First-principles data

According to MACE-MPA-0+D3(BJ) (machine-learned potential), Ba2YNbO6 (#123) (remark: without LO-TO splitting) has a top optical phonon of 766 cm-1. In experiments on Ba2YNbO6 (Fm-3m), the highest zone-centre phonon is 806 cm⁻¹ (powder, Raman). According to GGA-PBE, ordered In0.75Ga0.25P (#215) (same cell size and shape as In3GaAs4) (remark: doubtful; without LO-TO splitting) has a top optical phonon of 272 cm-1. At the GGA-PBEsol level, YLuO3 (P3m1) (remark: without LO-TO splitting) shows a top optical phonon of 524 cm-1. At the PET-OMAD-S (machine-learned potential) level, FeSeS (Pmn21) (+1.2% biaxial strain in the (100) plane) (remark: without LO-TO splitting) shows a top optical phonon of 382 cm-1. According to GFN1-xTB (tight binding), hcp Cu (ε_biax = +3% in the (11-20) plane) (remark: without LO-TO splitting) has a top optical phonon of 120 cm-1. According to r²SCAN, ordered Sn0.2Si0.8C (#119) (under +5.4% shear between [100] and [001]) (remark: without LO-TO splitting) has a top optical phonon of 901 cm-1. At the GGA-PBE level, calcite-type ScBO3 (R-3c) (remark: without LO-TO splitting) shows a top optical phonon of 1191 cm-1. According to MACE-MPA-0 (machine-learned potential), MnFePtNi (#47) (remark: not the ground state; without LO-TO splitting) has a top optical phonon of 261 cm-1.